With DFT (PBEsol), we obtain for rhombohedral elemental antimony (No. 166) (+1.5% isotropic strain within the (0001) plane) (remark: doubtful) a density of states within about 0.2 eV of the Fermi level of 0.083 states/eV per atom.
With DFT (PBE), we obtain for YHfFe2Co2 (No. 44) a volume of 15 Å³ per atom.
Calculations on GaAlNP (No. 156) with DFT-LDA (remark: without LO-TO splitting) yield a highest zone-center phonon of 712 cm⁻¹.
Calculations on ordered Zr0.5Ti0.5N (No. 123) with DFT-LDA (remark: doubtful: it includes the strain energy of another functional's geometry) yield an energy relative to the C2/m structure of 27.68 meV/atom.
With DFT-LDA, we obtain for elemental sulfur (No. 152) (remark: doubtful: it relaxed to a cell whose proportions differ from the given one's by over 8%; without LO-TO splitting) a highest zone-center phonon of 437 cm⁻¹. In experiments on S (Fddd), the highest zone-centre phonon is 477 cm⁻¹ (the highest of the modes with A_g symmetry, below 20 K, by vibrational spectroscopy).
Calculations on MoAl5 (No. 182) (ε_[0001] = -2%, uniaxial) with PET-OMat-S (machine-learned potential) yield an energy relative to the unstrained cell of 4.993 meV/atom and a uniaxial stress, positive in tension of -5.129 GPa.
With DFT (PBEsol), we obtain for Ba2ZrTiO6 (P4mm) (-3% biaxial strain in the (001) plane) an energy relative to the unstrained cell of 28.00 meV/atom and a mean in-plane stress, positive in tension of -10.77 GPa.
Calculations on an isolated sheet of thallium gallium ditelluride with PET-OMAD-S (machine-learned potential) yield a lowest optical phonon at the zone centre (negative if imaginary) of 31.06 cm⁻¹.
With PBE+D3(BJ), we obtain for face-centered cubic copper a density of states within about 0.2 eV of the Fermi level of 0.288 states/eV per atom and a mean Fermi velocity of 11.96 10⁵ m/s.
Calculations on Si2CGe (No. 160) (ε_[0001] = +1.5%, uniaxial) with r2SCAN+rVV10 yield a volume of 15 Å³ per atom.
Calculations on ordered W0.25Mo0.75C (No. 194) (+2.4% isotropic strain within the (0001) plane) with DFT (PBEsol) yield a density of states within about 0.4 eV of the Fermi level of 0.374 states/eV per atom, an energy relative to the unstrained cell of 23.91 meV/atom and a mean in-plane stress, positive in tension of 15.10 GPa.
Calculations on Ni2AlO4 (No. 227) with DFT (PBEsol) yield a largest spin moment on one atom of 1.173 μB.